- HfMoTi₂N₄ (P4mm, No. 99): PBEsol heat of formation -1.48 eV atom⁻¹
- MgZnO₂ (P4/mmm, No. 123), +2.4% biaxial strain in the (001) plane: AM05 directional harmonic mean hole mass ⟨1/m_h*⟩⁻¹ 0.740 mₑ, elastic strain energy 9.511 meV atom⁻¹, mean in-plane stress σ_∥ (positive = tensile) 6.286 GPa
- KZnP (P6̄m2, No. 187): PBEsol lowest Γ-point phonon frequency excluding acoustic modes (imaginary reported as negative) 103.3 1/cm, average lattice thermal conductivity at 300 K 5.597 W m⁻¹ K⁻¹, phonon thermal conductivity perpendicular to the c-axis at 300 K 7.255 W m⁻¹ K⁻¹, lattice thermal conductivity in the c direction at 300 K 2.281 W m⁻¹ K⁻¹, average lattice thermal conductivity of the isotopically pure crystal at 300 K 5.807 W m⁻¹ K⁻¹
- HfSiC₂ (P3m1, No. 156): MACE-MPA-0 (machine-learned potential) (remark: doubtful: it relaxed to a cell whose proportions differ from the given one's by over 8%) G_Hill 51.31 GPa, Hill-averaged Young's modulus 139.2 GPa, elastic stiffness coefficient c11 260.8 GPa, elastic stiffness coefficient c12 154.5 GPa, elastic stiffness coefficient c13 118.8 GPa, elastic stiffness coefficient c33 186.4 GPa
- YRu₂Ge₂ (I4/mmm, No. 139): PBEsol elastic stiffness coefficient c33 222.2 GPa, elastic stiffness coefficient c44 57.09 GPa, Hill-averaged Poisson ratio 0.317, polycrystalline P-wave velocity 5.258 km s⁻¹, polycrystalline shear wave velocity 2.721 km s⁻¹, Debye temperature from elastic wave velocities 350.4 K
- NaZnSb (P4/nmm, No. 129), -1% biaxial strain in the (001) plane: PET-OMAD-S (machine-learned potential) elastic strain energy 1.115 meV atom⁻¹, mean in-plane stress σ_∥ (positive = tensile) -0.779 GPa
- NiOsAl₂ (P4/mmm, No. 123): WC density of states N(E) averaged over approximately E_F ± 0.4 eV 0.287 states/eV per atom
- TiAgNiAl (P4mm, No. 99): PBEsol V/N 14.3 Å³/atom
- AlBAs₂ (P4̄m2, No. 115), at 2 GPa: PBEsol dilatation ΔV/V -1.986 %
- NbC (P6₃/mmc, No. 194): PBEsol B_0 316 GPa; vs lab value: NbC (Fm-3m): bulk modulus = 307 GPa (initial value from lattice parameter compression, shock-based marker pressure scale, high-pressure X-ray diffraction)
- MgZnSSe (P3m1, No. 156): PBE0@PBE calculated minimum direct energy gap 3.475 eV
- zinc-blende SiGe (F-43m), -2.4% biaxial strain in the (001) plane, other dimensions held: GFN1-xTB (tight binding) lowest Γ-point phonon frequency excluding acoustic modes (imaginary reported as negative) 362.3 1/cm
- YScInN₃ (P3m1, No. 156): LDA heat of formation -1.46 eV atom⁻¹
- TaMo3 (P4/mmm), on the lattice of WMo3: r2SCAN phonon-limited basal-plane resistivity at 300 K 4.176 micro-ohm cm, phonon resistivity ρ_ph parallel to c at T = 300 K 4.097 micro-ohm cm, total EPC strength λ 0.248, conduction-electron mean free path at 300 K 19.89 nm
- cubic TiH₂: PBE lowest Γ-point phonon frequency excluding acoustic modes (imaginary reported as negative) 1113 1/cm
- In₂PAs (R3̄m, No. 166): MACE-MPA-0 (machine-learned potential) V/N 22.2 Å³/atom
- L21 HfNi₂Al, on the lattice of HfNi2Ga: WC density of states N(E) averaged over approximately E_F ± 0.2 eV 0.708 states/eV per atom, average electron speed at the Fermi level 3.951 10⁵ m/s, highest spin moment of any atom 0.000 Bohr magnetons
- Ag₂BrCl (P4/mmm, No. 123): revPBE (remark: doubtful: it includes the strain energy of another functional's geometry) AgCl–AgBr mixing energy (Fm3̄m endmembers as reference) 2.645 meV atom⁻¹
- InBN₂ (P4̄m2, No. 115), -1% biaxial strain in the (001) plane: B3LYP calculated band gap 2.44 eV
- TiAgAl2 (P-6m2): r2SCAN room-temperature resistivity 23.8 micro-ohm cm
- B2 LiMg (Pm3̄m, No. 221): PBEsol elastic stiffness coefficient c44 29.41 GPa, Hill-averaged Poisson ratio 0.231, polycrystalline P-wave velocity 6.168 km s⁻¹, polycrystalline shear wave velocity 3.649 km s⁻¹, Debye temperature from elastic wave velocities 444.5 K
- L10 NiCu (P4/mmm, No. 123): PBEsol room-temperature resistivity 4.1 micro-ohm cm
- β-Li₃Sb: PBE0@PBE calculated band gap 1.83 eV; vs lab value: band gap = 1.25 eV (β)
- wurtzite ZnTe (P6₃mc, No. 186), at 6 GPa: LDA (remark: doubtful: the result may have an error that comes from the set-up or the analysis) electron band mass 0.13 mₑ; vs lab value: ZnTe (F-43m) at ambient pressure: electron mass = 0.13 m_e